Calculated properties

M-YTaO4, Sc incorporated on the Ta sublattice, on 1 of 4 sublattice sites by HSE06 hybrid DFT -> calculated max. energy gap near E_F 3.736 eV, calculated gap between the highest occupied and lowest unoccupied levels 1.823 eV, net spin magnetic moment per cell 2 μ_B, largest atomic spin magnetic moment 0.742 μ_B [measured: undoped YTaO4 (C2/c): band gap 5.0 eV (transmittance)]